First-principles data

Crystal & Symmetry & Case & Method & Remark & Result & experiment \\
\hline
Y$_{8}$FeSb$_{3}$TeSe$_{3}$ & C2/m & - & r2SCAN meta-GGA & - & theoretical VBM–CBM gap 0.00 eV & - \\
Bi$_{3}$Se$_{3}$O & P6$_{3}$/m & neutral Bi$_{\mathrm{Se}}$, cell size N$_{atoms}$ = 28 & r2SCAN meta-GGA & - & average outward relaxation of the first-neighbor shell around the defect 0.007 Å; largest host-atom relaxation distance 0.145 Å & - \\
Rb$_{2}$Cd$_{2}$OSe$_{2}$ & C2/m & Sb$_{\mathrm{Se}}$, substitution level 1/8 & r2SCAN meta-GGA & - & lattice parameter along the a axis 13.31 Å; cell parameter along the b axis 4.270 Å; length of lattice vector c 7.951 Å; average distance from the impurity site to the 3 nearest atoms 2.831 Å; relative change in mean atomic volume 1.987 % & - \\
HfZrW$_{4}$O$_{16}$ & C2/m & - & r2SCAN+D3(BJ) & - & CBM effective mass 0.84 m₀ & - \\
Ba3Ga3Si2NbO14 & P321 & K substituting for Ba, 1 in 6 & BEEF-vdW & - & net spin magnetic moment per cell 0.999 μ_B; largest atomic spin magnetic moment 0.364 μ_B & - \\
Zr2Ir2NiCuAl2 & P-4m2 & neutral Ir-on-Al antisite, 32-atom cell & DFT-LDA & - & near-Fermi-level density of states (DOS, window half-width ≈ 0.4 eV) 0.586 states/eV per atom & - \\
Al$_{3}$B$_{3}$P$_{4}$As$_{2}$ & Cm & In$_{\mathrm{Al}}$ (site 1 of 3), substitution level 1/6 & DFT (PBEsol) & - & ΔE$_{sub}$ 1.24 eV & - \\
CaSb$_{3}$ & C2/m & neutral V$_{\mathrm{Sb}}$ (5-fold site), cell size N$_{atoms}$ = 32 & r2SCAN meta-GGA & - & average outward relaxation of the first-neighbor shell around the defect -0.269 Å; largest host-atom relaxation distance 0.445 Å & - \\
BaYAgTe$_{3}$ & Cmcm & - & PET-OMat-S (machine-learned potential) & - & average volume per atom 33.1 Å3/atom & volume 31.42 Å³/atom (diffraction) \\
Al2B2P3Sb & R3m & - & PET-OMat-S (machine-learned potential) & - & formation energy per atom -0.16 eV atom⁻¹ & - \\
CaGa3Al & I4mm & (100) surface, 6.5 Å film & r2SCAN meta-GGA & - & near-Fermi-level density of states (DOS, window half-width ≈ 0.2 eV) 0.458 states/eV per atom & - \\
Li$_{5}$CrCl$_{8}$ & Cmmm & neutral Cr$_{\mathrm{Li}}$ (site 2 of 2), 28-atom cell, chemical potentials of the pure elements & MS1 & doubtful: it includes the strain energy of another functional's geometry & defect formation enthalpy ΔH$_{f}$ 3.12 eV & - \\